Simulation summary

HSE06 predicts that ReWNb₂Te₈ in Pmm2, #25 has an average DOS within approximately ±0.4 eV of the Fermi level of 0.379 states/eV per atom.
BEEF-vdW gives Pt₂SnV₂Se₁₀ in Cm, #8 an average DOS within approximately ±0.4 eV of the Fermi level of 0.435 states/eV per atom, a spin polarization near EF of 50.28 % and a maximum local spin moment of 1.491 μ_B.
PBEsol gives Pd₈YLa₃Cd₄ in R3̄m, #166 an average DOS within approximately ±0.4 eV of the Fermi level of 0.485 states/eV per atom.
HISS predicts that Ti₅Se₆Te₄ in P3̄m1, #164 has an average DOS within approximately ±0.4 eV of the Fermi level of 0.247 states/eV per atom.
MS1 predicts that SnAuSb in P2₁3, #198 (+3% biaxial strain in the (001) plane, other dimensions held) has an average DOS within approximately ±0.4 eV of the Fermi level of 0.453 states/eV per atom.
HSE06 predicts that Ba3Sr3SnPb2Ge3 in C2 has an average DOS within approximately ±0.4 eV of the Fermi level of 0.309 states/eV per atom.
AM05 gives Nb₃Si₅C₈ in P3m1, #156 (at 9 GPa) an average DOS within approximately ±0.4 eV of the Fermi level of 0.348 states/eV per atom.
v2-sregTM gives Al₆CoRu₄Fe in Amm2, #38 (remark: not the ground state) an average DOS within approximately ±0.4 eV of the Fermi level of 0.596 states/eV per atom, a spin polarization near EF of -35.09 % and a maximum local spin moment of 1.919 μ_B.
r2SCAN predicts that Sn₆Ge₅Si in P3m1, #156 (-0.8% biaxial strain in the (0001) plane) has an average DOS within approximately ±0.4 eV of the Fermi level of 0.162 states/eV per atom and a half-trace of the in-plane stress tensor (compression negative) of -0.928 GPa.
LDA gives Al₂InB₅N₈ in P3m1, #156 an average DOS within approximately ±0.4 eV of the Fermi level of 0.189 states/eV per atom.
r2SCAN predicts that Au₄V in C2/m, #12 (+3% biaxial strain in the (100) plane) (remark: doubtful: the cells may be in different spin or electronic states, so their differences needn't come from the stated change) has an average DOS within approximately ±0.4 eV of the Fermi level of 0.494 states/eV per atom, a maximum local spin moment of 2.503 μ_B, an elastic strain energy of 14.22 meV atom⁻¹ and a half-trace of the in-plane stress tensor (compression negative) of 3.425 GPa. In experiments on unstrained Au4V (I4/m), the ordered moment is 1 μB (for V, pulsed-field magnetization).
LDA predicts that KLa2MnO5 in Immm (spins parallel) has an average DOS within approximately ±0.4 eV of the Fermi level of 0.341 states/eV per atom, a spin polarization near EF of -68.55 % and a maximum local spin moment of 2.097 μ_B.
PBEsol gives GaCu₂AgS₄ in Pmn2₁, #31 (-2% uniaxial strain along [001]) an average DOS within approximately ±0.4 eV of the Fermi level of 0.646 states/eV per atom, an elastic strain energy of 2.295 meV atom⁻¹ and a σ (uniaxial, tension positive) of -1.977 GPa.
r²SCAN+D3(BJ)-ATM gives C₁₈H₈N₄Se₂ in C2/m, #12 an average DOS within approximately ±0.4 eV of the Fermi level of 0.122 states/eV per atom.
PBEsol+SOC gives Ni₂Pt₇ in P3̄1m, #162 (spins ferromagnetic) an average DOS within approximately ±0.4 eV of the Fermi level of 1.450 states/eV per atom, a maximum local spin moment of 0.736 μ_B and a maximum on-site orbital magnetic moment (absolute value) of 0.120 μ_B.
PBEsol gives InAlGa₆SrBa in Imm2, #44 (+2% biaxial strain in the (010) plane) (remark: doubtful) an average DOS within approximately ±0.4 eV of the Fermi level of 0.295 states/eV per atom and an elastic strain energy of 4.554 meV atom⁻¹.
r²SCAN+rVV10 gives Co2Pt2Ni3Al7 in P4/mmm an average DOS within approximately ±0.4 eV of the Fermi level of 0.430 states/eV per atom.
r²SCAN+D4 predicts that LuBaP₂O₈ in P3̄m1, #164 (+2% biaxial strain in the (0001) plane) has an average DOS within approximately ±0.4 eV of the Fermi level of 0.801 states/eV per atom, an elastic strain energy of 6.070 meV atom⁻¹ and a half-trace of the in-plane stress tensor (compression negative) of 3.059 GPa.
HSE06 gives FeCo in P3̄m1, #164 an average DOS within approximately ±0.4 eV of the Fermi level of 0.233 states/eV per atom, a spin polarization near EF of 1.28 % and a maximum local spin moment of 3.309 μ_B. Experiment gives FeCo (ordered CsCl type, Pm-3m) an ordered moment of 3.05 μB (for Fe, approximate).
r2SCAN predicts that AlPb₃La₁₂ in P4/mmm, #123 has an average DOS within approximately ±0.4 eV of the Fermi level of 1.179 states/eV per atom.
SG4 predicts that SnIn₇Au₄Rh₂ in Pm, #6 has an average DOS within approximately ±0.4 eV of the Fermi level of 0.393 states/eV per atom.
r2SCAN predicts that Ba₂FeTaO₆ (barium iron tantalate) in P4/mmm, #123 (P4/mmm order with 33% unlike pairs) has an average DOS within approximately ±0.4 eV of the Fermi level of 0.136 states/eV per atom, a spin polarization near EF of -65.66 % and a maximum local spin moment of 4.004 μ_B.
vdW-DF-cx predicts that GaCo₆Fe₅ in Cmmm, #65 has an average DOS within approximately ±0.4 eV of the Fermi level of 0.821 states/eV per atom, a spin polarization near EF of -60.40 % and a maximum local spin moment of 2.706 μ_B.
r2SCAN gives CuGeSiP₃ in Cm, #8 (-0.75% biaxial strain in the (100) plane) an average DOS within approximately ±0.4 eV of the Fermi level of 0.162 states/eV per atom, an elastic strain energy of 1.384 meV atom⁻¹ and a half-trace of the in-plane stress tensor (compression negative) of -1.513 GPa.